{"formula": "Li₂TaNbS₆", "sg": "R3", "case": "-1% biaxial strain parallel to (0001)", "xc": "PBE", "remark": "doubtful", "static dielectric constant": 78.9}
{"formula": "SnGeS₄", "case": "2D sheet, ΔL/L0 = +2% along the in-plane direction orthogonal to a shortest lattice vector, other dimensions clamped", "xc": "WC", "calculated smallest direct gap [eV]": 1.251}
{"formula": "Sn₃SiO₈", "sg": "R3̄", "xc": "PBEsol", "volume [Å³/atom]": 10.5}
{"formula": "galena (PbS)", "sg": "Fm-3m", "case": "-1.5% biaxial strain in the (001) plane", "xc": "GW (G0W0@PBE)", "calculated smallest direct gap [eV]": 0.709, "expt.": "unstrained PbS (rocksalt, Fm-3m): smallest direct gap = 0.41 eV (300 K)"}
{"formula": "antifluorite lithium selenide", "xc": "PBEsol", "density [g/cm³]": 2.933, "mean distance to the nearest neighbour [Å]": 2.575, "lattice constant a [Å]": 5.946, "mean distance from the Se site to its 8 nearest neighbours [Å]": 2.575, "expt.": "density = 2.91 g/cm³, a = 6.005 Å (antifluorite)"}
{"formula": "HfSnGe₂O₈", "sg": "Cmm2", "case": "+2.4% biaxial strain parallel to (010)", "xc": "mBJ", "hole mass (harmonic mean over directions) [m_e]": 2.175}
{"formula": "SbFeO2F2", "sg": "C2/c", "case": "at 8 GPa", "xc": "r2SCAN", "lattice constant a [Å]": 11.69, "lattice constant b [Å]": 4.802, "lattice constant c [Å]": 5.294, "density [g/cm³]": 5.749, "mean distance to the nearest neighbour [Å]": 1.939, "shortest distance from Sb to its first shell of neighbours [Å]": 1.998, "expt.": "SbFeO2F2 (C2/c): a = 11.913, b = 4.96, c = 5.5 Å (single crystal, 293 K, single-crystal X-ray diffraction, on the paper's own axes)"}
{"formula": "VRu₂O₆", "sg": "C2/c", "xc": "PBE+U", "lattice constant a [Å]": 15.52, "lattice constant b [Å]": 4.615, "lattice constant c [Å]": 5.442, "β of the conventional cell [°]": 95.00}